PBEsol run on (110)-oriented intermetallic MgZrNi₂ surface [Fm-3m, No. 225], 8.7 Å slab finished: surface energy = 1.64 J/m2
rVV10 run on ZrSnS3Se [Cm] finished: formation energy = -0.96 eV/atom
rVV10 run on HfPd2Te6 [P-3m1], Se substituting for Te (site 2 of 3), 1 in 24 finished: density of states within about 0.4 eV of the Fermi level = 0.523 states/eV per atom
r²SCAN run on thorium iridium silicide (ThIrSi₃) [I4mm, No. 107], (100)-oriented surface, 8.5 Å slab finished: mean distance to the nearest neighbour = 2.499 Å, distance between the film's outermost nuclei = 6.595 Å, shortest distance between two atoms = 2.287 Å
MACE-MPA-0 (machine-learned potential) run on intermetallic Ti₂WCr₃ [P4/mmm, No. 123] finished: elastic constant C44 = 32.44 GPa, Poisson's ratio (Hill average) = 0.367, longitudinal speed of sound in a polycrystal = 5.591 km/s, transverse speed of sound in a polycrystal = 2.565 km/s, elastic Debye temperature = 356.4 K
HSE06 run on arsenic(III) oxide, 2D sheet finished: calculated widest gap near the Fermi level = 5.094 eV, calculated gap between filled and empty levels = 5.094 eV
HSE06 run on Sc4C2F [R-3m], neutral F interstitial, 28-atom cell (remark: doubtful: the cells may differ in a second way, such as a distortion that only some of them made, so their differences needn't come from the stated change) finished: density of states within about 0.4 eV of the Fermi level = 0.295 states/eV per atom
PBEsol run on Lu2Sn2O7 [Fd-3m] finished: lattice constant a = 10.29 Å [measured: a = 10.292 Å (experimental value quoted from Denisova et al.)]